First-principles data

Crystal  Space group  Functional  Remark  Result  measured
ilmenite (FeO3Ti)  -  HSE06+D3  D3 may have made this false  lattice constant a 5.047 Å; lattice constant c 13.983 Å  a = 5.093, c = 14.055 Å (ilmenite)
cubic antiperovskite CMgNi3  -  B3LYP  -  lattice constant a 3.819 Å  a = 3.812 Å (cubic anti-perovskite)
α-SiZr  #62  r2SCAN+D3  -  lattice constant a 6.967 Å; lattice constant b 3.775 Å; lattice constant c 5.292 Å  a = 6.993, b = 3.784, c = 5.3 Å (powder, Debye-Scherrer XRD, on the paper's own axes)
AlBr3  #14  r2SCAN+rVV10  -  lattice constant a 7.436 Å; lattice constant b 6.894 Å; lattice constant c 10.069 Å; cell angle β 96.84 degrees  -
CsInTe2  #15  revPBE  -  lattice constant a 12.948 Å; lattice constant b 12.949 Å; lattice constant c 18.857 Å; cell angle β 99.90 degrees  -
Mn3Si  Fm-3m  r2SCAN+rVV10  -  lattice constant a 5.629 Å  a = 5.72 Å (cubic AlFe3-type, powder, 300 K, X-ray diffraction)
Ga2Y  #191  r2SCAN0  -  lattice constant a 4.167 Å; lattice constant c 4.157 Å  a = 4.197, c = 4.094 Å (polycrystal, powder X-ray diffraction)
hexagonal YAlO3  P63/mmc  r2SCAN+D3  -  lattice constant a 3.445 Å; lattice constant c 11.345 Å  a = 3.68, c = 10.52 Å ((1,0)-type)
FeB-type PtY  #62  PBE+D3  -  lattice constant a 6.935 Å; lattice constant b 4.499 Å; lattice constant c 5.520 Å  -
hercynite (Al2FeO4)  -  vdW-DF-cx  -  lattice constant a 8.152 Å  a = 8.1 Å (spinel, 298 K)
Heusler Pd2TiSn  Fm-3m  r2SCAN meta-GGA  -  lattice constant a 6.421 Å  a = 6.335 Å (cubic MnCu2Al-type full Heusler, 300 K, powder XRD)
RhPb  P6/mmm  SCAN  -  lattice constant a 5.678 Å; lattice constant c 4.452 Å  a = 5.678, c = 4.428 Å (diffraction)
inverse spinel CoGa2O4  #74  RPBE  -  lattice constant a 5.867 Å; lattice constant b 6.064 Å; lattice constant c 8.567 Å  -
Nd3Te4  #220  r2SCANh  -  lattice constant a 9.545 Å  a = 9.43 Å (diffraction)
pyrite-type NiSe2  -  DFT (PBEsol)  -  lattice constant a 5.828 Å  a = 5.96 Å (pyrite)
tetradymite-type Sb2Te2Se  R-3m  r2SCAN meta-GGA  -  lattice constant a 4.220 Å; lattice constant c 31.446 Å  a = 4.188, c = 29.937 Å (302 K, diffraction)
alpha-B4Na2O7  -  optB88-vdW  -  lattice constant a 6.534 Å; lattice constant b 8.590 Å; lattice constant c 10.475 Å; cell angle α 93.44 degrees; cell angle β 94.87 degrees; cell angle γ 90.65 degrees  -
Bi3CsSe5  #62  HSE06+D3  -  lattice constant a 22.132 Å; lattice constant b 4.082 Å; lattice constant c 12.256 Å  a = 22.74, b = 4.171, c = 12.472 Å (293 K, diffraction, on the paper's own axes)
F3MgNa  #62  DFT (PBE)  -  lattice constant a 5.575 Å; lattice constant b 7.774 Å; lattice constant c 5.430 Å  a = 5.489, b = 7.669, c = 5.362 Å (300 K, diffraction, on the paper's own axes)
demicheleite-(Cl) (BiClS)  -  SCAN  -  lattice constant a 7.843 Å; lattice constant b 3.995 Å; lattice constant c 10.092 Å  a = 7.751, b = 3.995, c = 9.992 Å (diffraction, on the paper's own axes)
Ba(IO3)2·H2O  #15  revPBE  -  lattice constant a 14.582 Å; lattice constant b 8.474 Å; lattice constant c 9.346 Å; cell angle β 132.99 degrees  b = 7.981 Å (single crystal, 295 K, single-crystal X-ray diffraction, on the paper's own axes)
karrooite (MgO5Ti2)  -  revPBE+D3  -  lattice constant a 3.729 Å; lattice constant b 9.753 Å; lattice constant c 10.030 Å  a = 3.745, b = 9.749, c = 9.991 Å (powder XRD, on the paper's own axes)
pyrite-type OsS2  #205  r2SCAN meta-GGA  -  lattice constant a 5.648 Å  a = 5.62 Å (erlichmanite, approximate value)
wurtzite GaN  P63mc  r2SCAN+rVV10  -  lattice constant a 3.176 Å; lattice constant c 5.173 Å  a = 3.18, c = 5.166 Å (300 K)
cubic Laves phase Ir2La  -  revTPSS  -  lattice constant a 7.644 Å  a = 7.686 Å (C15 Cu2Mg type)
Al  -  vdW-DF3-opt2  -  lattice constant a 4.033 Å  a = 4.05 Å
CsCl-type AgLa  -  PBE+D3  -  lattice constant a 3.767 Å  a = 3.815 Å (295 K)
Rh3Th7  #186  SCAN  -  lattice constant a 9.923 Å; lattice constant c 6.243 Å  a = 10.031, c = 6.287 Å (D102)
EuGe2-type Ge2Sr  -  r2SCAN+rVV10  -  lattice constant a 4.110 Å; lattice constant c 5.128 Å  a = 4.104, c = 5.165 Å (diffraction)
kagome Fe3Sn2  R-3m  vdW-DF3-opt2  -  lattice constant a 5.287 Å; lattice constant c 19.592 Å  a = 5.34, c = 19.8 Å
CeK2O8P2  #141  r2SCAN meta-GGA  -  lattice constant a 6.860 Å; lattice constant c 17.726 Å  a = 7.032, c = 16.68 Å (diffraction)
LaNi  #63  HSE06+D3  -  lattice constant a 3.730 Å; lattice constant b 10.320 Å; lattice constant c 4.385 Å  a = 3.907, b = 10.81, c = 4.396 Å (on the paper's own axes)